Computed values

CaMg₂S₃ (#12) by DD-r²SCANH -> calculated electronic band gap 4.90 eV
Cs4Ag2AsP (Amm2) by CAM-B3LYP -> calculated lowest direct bandgap 4.131 eV
MgZrIrRh (P-42m) by MACE-MPA-0 (machine-learned potential) -> G_VRH 53.38 GPa, E_VRH 143.2 GPa, elastic tensor component C11 187.2 GPa, elastic tensor component C12 143.5 GPa, elastic tensor component C13 118.8 GPa, elastic tensor component C33 219.9 GPa
Sr₃Zn₆Sn₃PbGe₂ (#42) by PET-OMat-S (machine-learned potential) -> ΔEf -0.31 eV per atom
carbon dioxide (CO₂) (#136) by LDA (remark: doubtful) -> hole conductivity effective mass (directional harmonic mean) 2.825 m0
PbHg3SSe3 (P3m1) by HSE06 -> calculated electronic band gap 0.75 eV
Al₅N₃PAs (#44) by r2SCAN -> cell parameter a 3.470 Å, lattice parameter b 3.471 Å, unit-cell parameter c 23.31 Å, mass density 3.345 g cm⁻³, average nearest-neighbour interatomic distance 2.065 Å, min. As–1NN distance 2.341 Å
PbGeBr4 (C2/m) by LDA -> G_VRH 10.55 GPa, E_VRH 27.27 GPa, Poisson's ratio (Voigt–Reuss–Hill average) 0.292
Nb₈Mn (#139) by PBEsol -> DOS within ~0.2 eV of EF 1.157 states/eV per atom, G_VRH 31.72 GPa, E_VRH 90.17 GPa, elastic tensor component C11 277.8 GPa, elastic tensor component C12 140.8 GPa, elastic tensor component C13 149.9 GPa
Ga2B2As3Sb (P3m1), -1% biaxial strain in the (10-10) plane by HSE06 -> calculated electronic band gap 0.00 eV
Ni3Cu2 (R-3m) by r2SCAN -> ΔEf 0.02 eV per atom
cadmium oxide (CdO) (#225) by MGGAC -> calculated lowest direct bandgap 1.544 eV [experiment: smallest direct gap 2.28 eV (100 K, thermoreflectance)]
RuCu₃Al₃ (#160) by LDA -> mean atomic volume 12.9 Å³ per atom
FePt3Pd12 (P4/mmm), on the lattice of FePt3Ni12 by PBEsol -> average nearest-neighbour interatomic distance 2.503 Å, mean distance between the palladium site and the 12 closest atoms 2.526 Å
silver aluminum sulfide (AgAlS₂) (#156), +1.5% shear, axes [1-100] and [0001] by r2SCAN (remark: doubtful) -> hole conductivity effective mass (directional harmonic mean) 0.727 m0
Y₃Tl (#221) by r2SCAN -> DOS within ~0.2 eV of EF 1.499 states/eV per atom, average Fermi velocity 2.319 10⁵ m/s, G_VRH 23.47 GPa, E_VRH 60.74 GPa, elastic tensor component C11 74.95 GPa, elastic tensor component C12 36.15 GPa
ordered Sn₀.₂₅Ge₀.₅Si₀.₂₅Se₂ (#81) by PBEsol -> mean atomic volume 27.5 Å³ per atom
Mo2NbSnS8 (Amm2), -0.8% uniaxial strain along [001] by HSE06+D3(BJ) -> mean atomic volume 18.3 Å³ per atom
Li₂ZnBr₂I₂ (#1) by LDA (remark: doubtful: it includes the strain energy of another functional's geometry) -> ΔEf -1.35 eV per atom
CsNa₂SbSe₄ (#121), +1.6% strain along the [100] axis, no transverse cell relaxation by rSCAN -> calculated electronic band gap 2.05 eV
ε-ditungsten carbide, uniaxial strain ε = -0.8% along [0001] by HSE06 -> calculated electronic band gap 0.00 eV [experiment: unstrained W2C (hexagonal): band gap 0 eV (a metal, no gap)]
Mo₂Cr₂C₃ (#12), uniaxial strain ε = -0.75% along [010] by r2SCAN -> cell parameter a 10.11 Å, lattice parameter b 3.001 Å, unit-cell parameter c 5.087 Å, mass density 7.468 g cm⁻³, average nearest-neighbour interatomic distance 1.995 Å, min. C–1NN distance 1.947 Å
Pd₉SnPb₂ (#164) by r2SCAN -> ΔEf -0.37 eV per atom
Ag₂VGaO₄ (#12) by PBEsol -> DOS within ~0.4 eV of EF 0.371 states/eV per atom, maximum local spin moment 1.476 μ_B
Ca₇In₃O₂ (#65), at 1 GPa by r2SCAN -> largest O–ligand distance in the first coordination shell 2.454 Å, relative change in volume ΔV/V0 -1.886 %
ZrPt2Se4Te2 (P3m1) by HSE06 (remark: doubtful: it includes the strain energy of another functional's geometry) -> ΔEf -0.74 eV per atom
TiTcNiAl (#216), at the lattice parameters of TiTcPtAl by MS2 -> net magnetic moment μ 0.00 Bohr magnetons per atom
WTi₂Al₃ (#38), uniaxial strain ε = -1.2% along [001] by r2SCAN -> mean atomic volume 15.6 Å³ per atom
MnCu₂Zn (#123) by PBEsol -> cell parameter a 2.650 Å, unit-cell parameter c 6.913 Å, mass density 8.465 g cm⁻³, average nearest-neighbour interatomic distance 2.548 Å
ordered Ti₂CTe₀.₅Se₀.₅ (#187) by PBEsol -> G_VRH 116.2 GPa, E_VRH 282.1 GPa, elastic tensor component C11 306.4 GPa, elastic tensor component C12 91.69 GPa, elastic tensor component C13 95.37 GPa, elastic tensor component C33 302.0 GPa
molybdenum trifluoride (MoF₃) (#221) by r2SCAN -> calculated electronic band gap 1.26 eV
C8H4P2 (P21/c) by TASK -> calculated electronic band gap 2.55 eV